First-principles data

- Hf16PdBa15O48 in Imm2, No. 44: DFT-PBEsol theoretical bandgap 1.14 eV
- ScGaN2 in Pna21: DD-r2SCANH with spin-orbit coupling theoretical bandgap 4.92 eV
- PbS3 in P21/m, No. 11: HSE06 with spin-orbit coupling theoretical bandgap 0.60 eV
- LuY15Ag16Se32 in P1: hybrid DFT (HSE06) theoretical bandgap 2.09 eV
- Zn2La5O2 in Ima2, No. 46: r2SCAN+rVV10 theoretical bandgap 0.00 eV
- PbCa3S4 in Pmmm, No. 47: optB86b-vdW theoretical bandgap 1.86 eV
- CaPt3O6 in Cmmm: evGW0 theoretical bandgap 1.15 eV
- HfIn31Sb32 in P-43m: hybrid DFT (HSE06) theoretical bandgap 0.00 eV
- InS in I4/mmm, No. 139: hybrid DFT (HSE06) theoretical bandgap 0.63 eV; vs experimental value: InS (Pnnm): band gap = 1.9 eV (single crystal, 300 K, optical measurements)
- SmLiS2 in R-3m, No. 166: DFT (r2SCAN) (remark: 4f levels left out) theoretical bandgap 2.17 eV
- CuPd72Si23 in P1, No. 1: DFT (r2SCAN) theoretical bandgap 0.00 eV
- jeppeite (Ti6K2O13): HSEsol theoretical bandgap 4.59 eV; vs experimental value: band gap = 3.5 eV (powder)
- ScCuSeS in C2/m, No. 12: hybrid DFT (HSE06) theoretical bandgap 1.62 eV
- AgDyTe2 in P-421m, No. 113: hybrid DFT (HSE06) (remark: 4f levels left out) theoretical bandgap 1.46 eV
- alpha-AgSbS2 in C2/c, No. 15: DD-r2SCANH with spin-orbit coupling theoretical bandgap 2.03 eV; vs experimental value: band gap = 1.7 eV (miargyrite)
- BaGaAlSe4 in P4/nbm: DD-r2SCANH with spin-orbit coupling theoretical bandgap 3.73 eV
- CaTaO2N in Pmc21: hybrid DFT (HSE06) theoretical bandgap 2.68 eV; vs experimental value: CaTaO2N (alloy, Pnma): band gap = 2.48 eV (diffuse reflectance)
- ZrPt11S24 in R-3, No. 148: hybrid DFT (HSE06) theoretical bandgap 1.23 eV
- AlBiTeO6 in P312, No. 149: G0W0 with spin-orbit coupling theoretical bandgap 3.98 eV
- Bi7Lu8SiO32 in C2, No. 5: r2SCANh theoretical bandgap 0.56 eV
- Sc6Ba5O14 in Cmc21, No. 36: DD-r2SCANH with spin-orbit coupling theoretical bandgap 6.35 eV
- ZrMo2O8 in P-3m1: rev-vdW-DF2 theoretical bandgap 3.13 eV
- Nb8SnTi3Zn4Pb16O48 in Cm, No. 8: G0W0 with spin-orbit coupling theoretical bandgap 3.23 eV
- BaLaAgTe3 in Cmcm: hybrid DFT (HSE06) theoretical bandgap 1.61 eV
- Ga8Ag16B8SeS31 in P1, No. 1: r2SCANh theoretical bandgap 2.77 eV
- Cu16Bi7SeO32 in C2, No. 5: r2SCAN+U theoretical bandgap 0.00 eV
- CrNbS5 in P21/m: r2SCAN+rVV10 theoretical bandgap 0.00 eV
- GaCu3S4 in I-42m, No. 121: hybrid DFT (HSE06) theoretical bandgap 0.00 eV
- LTT NiLa2O4: r2SCAN+U theoretical bandgap 2.53 eV; vs experimental value: NiLa2O4 (K2NiF4 type): band gap = 4.0 eV (stoichiometric, insulating)
- GdPd2In in Fm-3m: DFT (r2SCAN) theoretical bandgap 0.00 eV
- BiOS in Cmce: hybrid DFT (HSE06) theoretical bandgap 1.07 eV
- LaTlLiTe4 in P4/nmm, No. 129: hybrid DFT (HSE06) theoretical bandgap 0.00 eV